Calculated properties

formula & symmetry & system & theory & volume [Å^3/atom] & lab value \\
\hline
tetragonal CaSc$_{2}$Ti$_{2}$Rh$_{5}$ & P4/mmm, No. 123 & - & DFT-r2SCAN & 17 & - \\
dimorphite (As$_{4}$S$_{3}$) & - & - & r2SCAN+rVV10 & 26 & volume 26.28 Å³/atom (diffraction) \\
tetragonal Nd1 P2 Rh2 & #129 & - & DFT-r2SCAN & 16 & - \\
hexagonal WMo$_{3}$Se$_{8}$ & P-6m2, No. 187 & - & r2SCAN+rVV10 & 21 & - \\
monoclinic Hg$_{3}$Sb$_{2}$As$_{4}$ & C2/c, No. 15 & - & r2SCAN+rVV10 & 26 & - \\
monoclinic CaCuGe$_{3}$ & P2/m, No. 10 & - & DFT-r2SCAN & 19 & - \\
tetragonal Sb$_{2}$OSe$_{2}$ & P4/nmm, No. 129 & - & HSE06+D3 & 21 & - \\
monoclinic CrTi$_{3}$Te$_{8}$ & C2/m, No. 12 & - & r2SCAN+rVV10 & 27 & - \\
trigonal Cd$_{3}$Te$_{2}$S & P3m1, No. 156 & - & r2SCAN+rVV10 & 31 & - \\
C40 TaSi$_{2}$ & P6$_{2}$22, No. 180 & spin-restricted & DFT-r2SCAN & 14 & TaSi2 (P6422): volume 14.47 Å³/atom (diffraction) \\
TaGeSi & P3212 & - & DFT-r2SCAN & 15 & - \\
hexagonal Sc$_{2}$GeN & P6$_{3}$/mmc, No. 194 & - & DFT-PBEsol & 15 & - \\
Sc4Ag3Al & P4/mmm & - & DFT-r2SCAN & 20 & - \\
trigonal K$_{16}$Na$_{16}$PbO$_{3}$(TeO$_{3}$)$_{15}$ & P3, No. 143 & spin-restricted & DFT-r2SCAN & 18 & - \\
LuY17Ir6O36 & P1 & - & r2SCANh & 14 & - \\
orthorhombic Cu$_{2}$ZnIn$_{2}$S$_{5}$ & C222$_{1}$, No. 20 & - & DFT-HSE06 & 21 & - \\